chalcopyrite magnesium silicon phosphide, +0.5% strain applied along the [100] axis / DD-PBE0 / onset of strong absorption (10 per μm) 3.365 eV / reflectance at 589 nm 25.52 % / refractive index at 589 nm 3.042 / extinction coefficient at 589 nm 0.000 / refractive index at 193 nm 1.919 / extinction coefficient at 193 nm 2.659
TaNi7 (C2/m) / PBEsol+DMFT / largest lasting moment of a d shell in the paramagnet 0.264 μB / largest instantaneous moment of a d shell 1.035 μB / mass enhancement of the quasiparticles 1.738
LaAlS₃ (R-3c), +1.5% strain applied along the [1-100] axis / HSE06 hybrid DFT (remark: doubtful: the cells may differ in a second way, such as a distortion that only some of them made, so their differences needn't come from the stated change) / theoretical smallest direct gap 2.178 eV
CaO₄ (P2/m) / r2SCAN-L / reflectance at 589 nm 14.37 % / refractive index at 589 nm 0.474 / extinction coefficient at 589 nm 0.206 / refractive index at 193 nm 2.093 / extinction coefficient at 193 nm 0.426
PtInPb (P4/nmm), lattice parameters set to PtAlIn values / r2SCAN meta-GGA / mean distance to the nearest neighbour 2.650 Å / mean distance from the Pb site to its 4 nearest neighbours 2.718 Å
SrMg2P2O8 (R-3), on the lattice of SrMg2As2O8 / r2SCAN meta-GGA / theoretical smallest direct gap 5.730 eV
YbH₄As₂ (I4₁/amd) / DFT (PBEsol) / energy of formation -0.20 eV per atom
In₂Al₄N₃As₃ (Cm), lattice parameters set to Ga₂Al₄N₃As₃ values / DFT (PBEsol) / density of states within about 0.4 eV of the Fermi level 0.113 states/eV per atom
nitrogen (N) (Immm) / rev-vdW-DF2 (remark: doubtful: two programs disagree under rev-vdW-DF2) / volume 21.8 Å³ per atom
C₄₀H₆₀N₂O₆ (P-1) / N12-SX / theoretical band gap 1.77 eV [measured: C40H60N2O6 (P-1): optical gap = 1.91 eV (film, optical absorption)]
Ba₂AsH (P4/nmm) / vdW-DF3-opt2 / lowest optical phonon at the zone centre (negative if imaginary) 38.21 cm⁻¹
Ti₂WRuN₄ (P-6m2) / LAK / theoretical band gap 0.00 eV